Calculations on Cs2TeO3 (cesium tellurite) [P3m1, No. 156] with r2SCANh yield a volume per atom of 27 Å³ per atom.
Calculations on TiZnCu2S4 [I-4, No. 82] with r²SCAN yield a volume per atom of 21 Å³ per atom.
Calculations on Cr2Zr5H13 [I-4m2, No. 119] with r²SCAN yield a volume per atom of 9 Å³ per atom.
With GGA-PBEsol, we obtain for V15Bi [Pm-3m] a volume per atom of 14 Å³ per atom.
Calculations on TiZrKF7 [Cmcm, No. 63] with r²SCAN yield a volume per atom of 15 Å³ per atom.
Calculations on BAsS3 [P2_13, No. 198] with r²SCAN yield a volume per atom of 31 Å³ per atom.
Calculations on Mo2O5 [Fddd] with r2SCAN+U yield a volume per atom of 15 Å³ per atom.
Calculations on Fe2NaRbO4 [Pc, No. 7] with GGA-PBE yield a volume per atom of 16 Å³ per atom.
Calculations on TlCdI3 (thallium cadmium triiodide) [Cmcm, No. 63] with r2SCAN+rVV10 yield a volume per atom of 36 Å³ per atom.
With GGA-PBE, we obtain for PrTaO4 (praseodymium orthotantalate) [C2/c, No. 15] a volume per atom of 14 Å³ per atom.
Calculations on Li2CuAs [P63/mmc] with GGA-PBE yield a volume per atom of 15 Å³ per atom.
With r2SCAN+rVV10, we obtain for Au2LiCsS2 [Cmme, No. 67] a volume per atom of 24 Å³ per atom.
With GGA-PBE, we obtain for LaOsIr3B4 [P2] a volume per atom of 13 Å³ per atom.
Calculations on Mn2OSe [I-42d] with r²SCAN yield a volume per atom of 17 Å³ per atom.
With r2SCAN+rVV10, we obtain for YCoGeH2 [P-6m2] a volume per atom of 12 Å³ per atom.
With r²SCAN, we obtain for CuIrHf2 [Fm-3m, No. 225] a volume per atom of 17 Å³ per atom.
With r²SCAN, we obtain for LiIO4 [I41/a] a volume per atom of 12 Å³ per atom. Experimentally, LiIO4 (P21/c) has a volume of 14.40 Å³/atom (diffraction).
With r²SCAN, we obtain for NiFeAs [P4/nmm, No. 129] a volume per atom of 13 Å³ per atom.
With r²SCAN, we obtain for AlNiLa2I [P6_3/mmc, No. 194] (no spin) a volume per atom of 29 Å³ per atom.
With r²SCAN, we obtain for V2O5 (vanadium pentoxide) [I2_13, No. 199] a volume per atom of 28 Å³ per atom. When V2O5 (Pmmn) is measured, the volume is 12.80 Å³/atom (292 K, diffraction).
With r2SCAN+rVV10, we obtain for Pb9C36ClF17 [P1] a volume per atom of 13 Å³ per atom.
With GGA-PBE, we obtain for BeCuMg [Imma, No. 74] a volume per atom of 13 Å³ per atom.
With r2SCAN+rVV10, we obtain for LaTlP2Se6 [P2_1, No. 4] a volume per atom of 27 Å³ per atom.
With r²SCAN, we obtain for OsCr2N4 [Fd-3m, No. 227] a volume per atom of 10 Å³ per atom.
Calculations on alpha-iron(III) fluoride with r2SCAN+U yield a volume per atom of 13 Å³ per atom. In the lab, it shows a volume of 12.98 Å³/atom (diffraction).
With r²SCAN, we obtain for Co2KSe2 [I4/mmm, No. 139] a volume per atom of 21 Å³ per atom.
With r²SCAN, we obtain for Fe3Cr5S12 [P-3] a volume per atom of 18 Å³ per atom.
With r²SCAN, we obtain for SnInYCl6 [Pna2_1, No. 33] a volume per atom of 32 Å³ per atom.
With r²SCAN, we obtain for ZrHgCs2F6 [Fm-3m, No. 225] a volume per atom of 24 Å³ per atom.
With r²SCAN, we obtain for UNa3F8 [I4/mmm, No. 139] a volume per atom of 13 Å³ per atom.
Calculations on Al2Mn2La [I4/mmm, No. 139] with r²SCAN yield a volume per atom of 21 Å³ per atom.
Calculations on AgLu17Sr6O32 [Pm, No. 6] with HSE yield a volume per atom of 14 Å³ per atom.